Within LAK, Ga2In2PSb3 [R3m] (remark: doubtful: it includes the strain energy of another functional's geometry) is found to have an E_f of -0.21 eV atom⁻¹. HfNb2TiC4 [R3m] was studied in DFT (r2SCAN), where its DOS within ~0.2 eV of E_F equals 0.282 states/eV per atom. RuRh [C2] (at 8 gigapascals) was studied in AM05, where its DOS within ~0.2 eV of E_F equals 0.876 states/eV per atom. PbSiGe2 [P3m1] ((0001) biaxial strain, ε = +1.5%) was studied in DFT (PBE), where its volume equals 27.7 A^3/atom. Within PBE+D3(BJ), NiIrCl6 [C2] (-4.5% [100] uniaxial strain, lateral dimensions fixed) is found to have a mean nearest-neighbour (NN) spacing of 2.313 Å, a minimum first-shell distance around Cl of 2.297 Å and a d_max from Cl to its first coordination shell of 2.338 Å. Within PET-OMAD-S (machine-learned potential), Hf3SiO8 [Pmmm] is found to have a volume of 9.9 A^3/atom. TiVC2 [R-3m] (+2.25% shear strain between [1-100] and [0001]) was studied in GFN1-xTB (tight binding), where its total energy per atom referenced to zero strain equals 1.812 meV/atom and its τ equals 2.891 GPa. HfNb2TiSi8 [Amm2] was studied in DFT (r2SCAN) (remark: doubtful: it includes the strain energy of another functional's geometry), where its E_f equals -0.46 eV atom⁻¹. TaNb4N5 [Cm] ((001) biaxial strain, ε = -3%) was studied in PET-MAD-S 1.6 (machine-learned potential), where its total energy per atom referenced to zero strain equals 39.65 meV/atom and its mean in-plane stress σ_∥ (positive = tensile) equals -20.05 GPa. HfSnS2Se2 [C2] was studied in DFT (PBEsol), where its lowest q = 0 optical phonon frequency ν_opt (minus sign if imaginary) equals 35.74 cm-1. bcc K was studied in SevenNet-0 (machine-learned potential), where its polycrystalline shear modulus in the Voigt-Reuss-Hill approximation equals 2.51 GPa, its isotropic Young's modulus in the Voigt–Reuss–Hill (VRH) scheme equals 5.37 GPa, its elastic stiffness coefficient c11 equals 2.30 GPa, its elastic stiffness coefficient c12 equals 1.96 GPa, its elastic stiffness coefficient c44 equals 7.58 GPa and its Voigt-Reuss-Hill Poisson ratio ν_VRH equals 0.068. Experiment gives K (Im-3m) a shear modulus of 1.3 GPa (bcc), a Young's modulus of 3.6 GPa (bcc), a C11 of 3.7 GPa (300 K), a C12 of 3.14 GPa (A2, single crystal, 298 K, adiabatic), a C44 of 1.9 GPa (bcc, 298 K) and a Poisson's ratio of 0.35 (bcc). Within SevenNet-l3i5 (machine-learned potential), VTaNbC3 [P3m1] is found to have a volume of 10.7 A^3/atom.